First-principles data

Na2ZnGe2Se6 (I4/mcm); OFR2; lattice constant a 7.725 Å; lattice constant c 18.684 Å [experiment: a = 7.757, c = 18.734 Å (293 K, diffraction)]
zircon lutetium orthovanadate; r²SCAN0; highest phonon at Γ with LO-TO splitting 1019 cm⁻¹
barium nickel tantalate (Ba₃NiTa₂O₉) (P-3m1); revPBE; electronic permittivity 5.30
Ba3Ta2Se9 (P21/c); r²SCAN0; lattice constant a 7.415 Å; lattice constant b 12.455 Å; lattice constant c 17.790 Å; cell angle β 97.65 degrees [experiment: a = 7.358, b = 12.374, c = 17.593 Å (monoclinic Ba3TM2Se9 type, 273 K, single-crystal XRD, on the paper's own axes)]
thallium chloride (TlCl) (Pm-3m), on the r2SCAN+rVV10 structure; mBJ; calculated band gap 3.0 eV [experiment: band gap = 3.22 eV (indirect)]
spinel LiTi2O4 (Fd-3m); r2SCAN meta-GGA; spin moment of Ti 0.20 μB
α-bismuth oxide (P2₁/c); HSE06+D3; volume 16 Å³/atom [experiment: volume = 16.51 Å³/atom (diffraction)]
Tl₄Ta₂S₁₁ (P-1); GGA-PBE; formation energy -0.6 eV/atom
cubic potassium cobalt fluoride; r²SCAN+rVV10; formation energy -2.7 eV/atom
NaCl-type rubidium bromide; optB88-vdW; formation energy -1.9 eV/atom [experiment: formation enthalpy = -389.2 kJ/mol (298 K)]
magnesium thiogallate (MgGa₂S₄) (C2/c); BLYP; static dielectric constant 11
1T-titanium diselenide; OFR2 (remark: the same as without the splitting, since it is a metal in OFR2); highest phonon at Γ with LO-TO splitting 302 cm⁻¹